When antifluorite magnesium plumbide (r²SCAN-relaxed geometry) is calculated with RPA, the formation energy is -0.18 eV/atom. In the lab, Mg2Pb (Fm-3m) shows a formation enthalpy of -0.181 eV/atom (298 K).
We ran HSE06+D3 on YAB (YAB) and found that its elastic constant C33 is 283 GPa, its elastic constant C44 is 77.3 GPa and its elastic constant C66 is 104 GPa. Measurements on YAl3(BO3)4 (R32) find a C33 of 270.9 GPa (295 K, ultrasonic pulse-echo) and a C44 of 74.9 GPa (295 K, ultrasonic pulse-echo).